Computed values

CaKBrI₂ (010) surface (P2₁/m), 6.9-Å-thick slab
functional: DFT (r2SCAN)
electron affinity (EA): 2.2 eV

TiNi5 (Cmmm), (010) surface, 21.1 Å film
functional: DFT (LDA)
WF: 4.5 eV

Mn₄WNb (F-43m), neutral Nb_W defect, pure-element reservoirs, 24-atom supercell
functional: hybrid DFT (HSE06)
remark: doubtful: it includes the strain energy of another functional's geometry
defect formation enthalpy ΔHf: -1.5 eV

La3Bi7 (Cmmm), (100) surface, 9.7 Å film
functional: HISS
remark: doubtful: it includes the strain energy of another functional's geometry
E_surf: 0.4 J m⁻²

Ni₅Mo (100) surface (Cmmm), 3.6-Å-thick slab
functional: vdW-DF-C09
remark: doubtful: it includes the strain energy of another functional's geometry
E_surf: 3.2 J m⁻²

AuMoTi₂ (110) surface (P4/mmm), 6.8-Å-thick slab
functional: DFT (PBEsol)
DOS within ~0.2 eV of EF: 1.071 states/eV per atom

Co₂MnTa (Fm-3m), neutral V_Ta defect, 32-atom supercell
functional: DFT (r2SCAN)
DOS within ~0.4 eV of EF: 0.499 states/eV per atom
spin polarisation near the Fermi level: 47.07 %
net μ_spin per cell: 43.74 Bohr magnetons
maximum site-projected spin moment: 3.586 Bohr magnetons

MgCd5S4Te2 (P3m1)
functional: hybrid DFT (HSE06)
a-axis lattice constant: 4.309 Å
c: 21.04 Å

Al₅Ti (Cmmm)
functional: HISS
DOS within ~0.4 eV of EF: 0.470 states/eV per atom

AlPtMo₅Ti (Pmm2)
functional: r2SCAN+SOC
E_form: -0.3 eV per atom

Cu₃MgO₄ (Pm-3m)
functional: MACE-MPA-0 (machine-learned potential)
bulk elastic modulus: 170 GPa

BaLaBi (I4/mmm), neutral La interstitial, 30-atom cell
functional: DFT (r2SCAN)
maximum change in position of a host atom: 0.292 Å

Bi₄Y₅S (I4/m)
functional: PET-OMat-S (machine-learned potential)
volume: 30 Å³/atom

PtPd₃Se₈ (R-3)
functional: MACE-MPA-0 (machine-learned potential)
bulk elastic modulus: 72 GPa

barium trisulfide (BaS₃) (P2₁2₁2), La_Ba defect (10-fold site), 1 out of 8
functional: optPBE-vdW
calculated energy gap between occupied and unoccupied states: 0.000 eV

PtNiCu3 (Imm2), (110) surface, 8.4 Å film
functional: DFT (r2SCAN)
average nearest-neighbor distance: 2.493 Å
z_max − z_min of the slab's atomic positions: 6.483 Å
shortest nearest-neighbor distance: 2.456 Å

InRh₄Mg₅ (P4/mmm), neutral Mgᵢ defect, pure-element reservoirs, 40-atom supercell
functional: PET-OMat-S (machine-learned potential)
defect formation enthalpy ΔHf: 2.6 eV

GaAl₅Ag₂Ca₂ (Amm2)
functional: PET-MAD-S 1.6 (machine-learned potential)
volume: 20 Å³/atom

Ti4MnRh3 (P4/mmm)
functional: DFT (PBEsol)
DOS within ~0.2 eV of EF: 0.832 states/eV per atom
Hill shear modulus: 62.01 GPa
E_VRH: 169.3 GPa
elastic tensor component C11: 323.6 GPa
elastic tensor component C12: 120.3 GPa
elastic tensor component C13: 183.8 GPa

YVGe (P4/nmm)
functional: DFT (LDA)
magnetic moment: 0.0 μB/atom

In₃CuAu₁₂ (Amm2), neutral V_Au defect (site 1 of 7), pure-element reservoirs, 32-atom supercell
functional: vdW-DF3-opt1
remark: doubtful: it includes the strain energy of another functional's geometry
defect formation enthalpy ΔHf: 0.7 eV

Mo3S2Se4 (Cm), sheet, 1 layer
functional: rVV10
conduction-band effective mass: 0.56 m0

GaZnAu₄Sc₂ (11-20) surface (R-3m), 4.6-Å-thick slab
functional: DFT (PBEsol)
E_surf: 1.2 J m⁻²

ZrHf₄S₁₀ (P-3m1), Lu_Hf defect (site 1 of 2), 1 out of 12
functional: optB88-vdW
calculated maximum gap around the Fermi energy: 0.391 eV
calculated energy gap between occupied and unoccupied states: 0.000 eV

SnHf₂S₃Se₃ (P3m1), Al_Sn defect, 1 out of 4
functional: r2SCAN+rVV10
remark: doubtful: the moment doesn't fit the electron count, so bands are partly filled on this k-mesh
net μ_spin per cell: 0.674 Bohr magnetons
maximum site-projected spin moment: 0.035 Bohr magnetons

Zn₂Cd₃Te₅ (I-4m2)
functional: hybrid DFT (HSE06)
calculated maximum gap around the Fermi energy: 1.685 eV
calculated energy gap between occupied and unoccupied states: 1.685 eV
experiment: Zn0.40Cd0.60Te (alloy, F-43m): band gap = 1.84 eV (film, 4.5 K, exciton photoluminescence plus binding energy)

Al₃InAu₂ (P-4m2)
functional: DFT (PBEsol)
DOS within ~0.4 eV of EF: 0.284 states/eV per atom

Zn₃YCa₂ (110) surface (P4/mmm), 5.0-Å-thick slab
functional: r2SCAN+SOC
remark: doubtful: it includes the strain energy of another functional's geometry
E_surf: 0.8 J m⁻²

La3Pt2Cu4, (001) film, about 8 Å thick ({10-11} on the underlying hexagonal axes)
functional: hybrid DFT (HSE06)
DOS within ~0.2 eV of EF: 0.434 states/eV per atom

PbZrO₄ (I4₁md)
functional: DFT (r2SCAN)
conduction-band effective mass: 0.29 m0

V₂SrO₅ (Pmmn), Cr_V defect, 1 out of 8
functional: r2SCAN+rVV10
net μ_spin per cell: 1 Bohr magnetons
maximum site-projected spin moment: 1.660 Bohr magnetons

Sc8Ni6InSn (P2/m)
functional: HSEsol+SOC
volume: 17 Å³/atom